First-principles data

formula; symmetry; case; method; remark; result; measured
WRu3O8; R-3; (0001) in-plane biaxial strain of +0.8%; DFT (PBEsol); -; "density of states within about 0.4 eV of the Fermi level 0.631 states/eV per atom; energy relative to the unstrained cell 1.728 meV/atom; mean in-plane stress, positive in tension 3.763 GPa"; -
TiPbO2S; P4mm; -; DFT (PBEsol); -; "lattice constant a 3.800 Å; lattice constant c 5.683 Å; density 6.458 g/cm³; mean distance to the nearest neighbour 2.134 Å"; -
Ti4CN3; Cmmm; (100) in-plane biaxial strain of -1%; TPSS; -; density of states within about 0.2 eV of the Fermi level 0.355 states/eV per atom; -
Sn5GeSi2; Cm; -; GFN1-xTB (tight binding); -; "shear modulus (Hill average) 19.13 GPa; Young's modulus (Hill average) 51.80 GPa; Poisson's ratio (Hill average) 0.354; Vickers hardness (empirical estimate) 2.889 GPa; longitudinal speed of sound in a polycrystal 4.051 km/s; transverse speed of sound in a polycrystal 1.928 km/s"; -
GaAl3O6; Cm; (010) in-plane biaxial strain of -1.5%; DFT-LDA; -; electron effective mass 0.36 electron masses; -
A15 V3As; Pm-3n; +0.5% biaxial strain in the (110) plane; B3LYP; -; calculated band gap 0.0 eV; unstrained V3As (A15, Pm-3n): band gap 0 eV (a metal, no gap)
Ta2Ba2O7; Imma; -; DFT (PBE); -; volume 15 Å³ per atom; -
vanadium(III) nitride; P63/mmc; -; DFT-LDA; doubtful; mean Fermi velocity 2.705 10⁵ m/s; -
MgScAlO4; R3m; -; DFT (PBEsol); -; volume 11 Å³ per atom; -
copper monoxide; P63/mmc; -; TPSS; doubtful; density of states within about 0.4 eV of the Fermi level 0.924 states/eV per atom; -
CaZnO2; P3m1; +2% biaxial strain in the (0001) plane, other dimensions held; PBE0@PBE; -; calculated band gap 4.5 eV; -
NiCo2Fe3; P4/mmm; -; MEAM (force field); -; "shear modulus (Hill average) 65.73 GPa; Young's modulus (Hill average) 177.8 GPa; elastic constant C11 228.4 GPa; elastic constant C12 187.7 GPa; elastic constant C13 189.7 GPa; elastic constant C33 222.0 GPa"; -
cubic perovskite PbSnO3; Pm-3m; -; DFT (PBEsol); -; "shear modulus (Hill average) 86.35 GPa; Young's modulus (Hill average) 220.1 GPa; elastic constant C11 293.4 GPa; elastic constant C12 97.55 GPa; elastic constant C44 79.38 GPa"; -
cadmium dichloride; I-42d; -; MACE-MPA-0 (machine-learned potential); doubtful: it relaxed to a cell whose proportions differ from the given one's by over 8%; "shear modulus (Hill average) 2.06 GPa; Young's modulus (Hill average) 5.44 GPa; elastic constant C11 8.08 GPa; elastic constant C12 1.59 GPa; elastic constant C13 5.07 GPa; elastic constant C33 7.02 GPa"; -
VWO4; I-4m2; -; PET-OMat-S (machine-learned potential); -; "elastic constant C44 39.55 GPa; Poisson's ratio (Hill average) 0.356; longitudinal speed of sound in a polycrystal 6.028 km/s; transverse speed of sound in a polycrystal 2.848 km/s; elastic Debye temperature 408.5 K"; -
ScSbTe3; -; sheet; DFT (PBEsol); -; formation energy -0.6 eV per atom; -
ZrHfPb2O6; P4/mmm; -; MACE-MPA-0 (machine-learned potential); without LO-TO splitting; highest zone-center phonon 740 cm⁻¹; -
PtSnS4; P-3m1; -; r2SCAN+rVV10; -; formation energy -0.5 eV per atom; -
AuSb2GaTe5; P-3m1; P-3m1-type order, 0% pairs of dissimilar atoms; DFT-LDA; -; density of states within about 0.4 eV of the Fermi level 0.485 states/eV per atom; -
Nb2TaTiN4; P4/mmm; -; DFT (PBEsol); -; density of states within about 0.2 eV of the Fermi level 0.448 states/eV per atom; -
Pt2TiSe3S3; -; sheet; DFT-LDA; doubtful: the gap is so narrow that the bands may be crossed or inverted; calculated smallest direct gap 0.165 eV; -
CoWSi2; P4/mmm; -; MACE-MPA-0 (machine-learned potential); -; volume 12 Å³ per atom; -
AlFe2O4 spinel; Fd-3m; -; PET-OMat-S (machine-learned potential); -; volume 10 Å³ per atom; -
CoFeMn2; Pmmm; (001) in-plane biaxial strain of +1.5%, no out-of-plane cell relaxation; DFT-LDA; doubtful; density of states within about 0.2 eV of the Fermi level 1.425 states/eV per atom; -
VW2CN2; Cm; +3% biaxial strain in the (010) plane; DFT (PBEsol); -; "lattice constant a 7.616 Å; lattice constant b 2.801 Å; lattice constant c 5.791 Å; density 12.62 g/cm³; mean distance to the nearest neighbour 2.157 Å; shortest distance from C to its first shell of neighbours 2.177 Å"; -
cubic perovskite strontium titanium trioxide; -; -; RPBE; without LO-TO splitting; highest zone-center phonon 494 cm⁻¹; highest zone-centre phonon 546.1 cm⁻¹ (cubic perovskite, single crystal, 300 K, FTIR reflectivity)
sodium manganese(III) oxide; P-1; (001) in-plane biaxial strain of -2%; DFT (PBE); -; magnetic moment 0.0 μB per atom; -
rock-salt lead monoselenide; Fm-3m; -; CHGNet 0.3.0 (machine-learned potential); -; volume 30 Å³ per atom; volume 28.67 Å³/atom (298 K, diffraction)
Ga2Al4PNAs4; C222; -; DFT-LDA; -; electron effective mass 0.09 electron masses; -
Ge3Si; P3m1; (0001) in-plane biaxial strain of -1.5%; DFT (PBE); -; volume 22 Å³ per atom; -
Cr2BiNa3O6; C2/m; -; PBE+U; -; volume 12 Å³ per atom; -
NaBiHfTiO6; F-43m; -; DFT (r2SCAN); doubtful; hole mass (harmonic mean over directions) 1.598 m_e; -